Computed values

Q: What does vdW-DF3-opt2 give for zircon-type yttrium arsenate?
A: The formation energy is -2.56 eV per atom.

Task: estimate the HSE result for AlVTe2O8 [P21/c].
Answer: formation energy -1.83 eV per atom

Task: estimate the BLYP result for AuCu3-type YPd3.
Answer: formation energy -0.92 eV per atom
In experiments on it, the formation enthalpy is -316 kJ/mol (give or take 0.067, by direct synthesis calorimetry).

Q: What does r2SCAN+D4 give for Li2Pt3B [P4332]?
A: The formation energy is -0.59 eV per atom.

Task: estimate the GGA-PBE result for RbC8 [Fddd].
Answer: formation energy -0.04 eV per atom
Experimentally, it has a formation enthalpy of -11.6 kcal/mol (298 K).

Task: estimate the rev-vdW-DF2 result for GdIn3 [Pm-3m].
Answer: formation energy -0.47 eV per atom

Q: What does PBE0 give for Ni3B [Pnma]?
A: The formation energy is -0.15 eV per atom.
Measurements on it find a formation enthalpy of -88.9 kJ/mol, or -0.23 eV/atom (orthorhombic, 298 K).

Q: What does HSE06+D3 give for Ti2GeC MAX phase [P63/mmc]?
A: The formation energy is -0.98 eV per atom.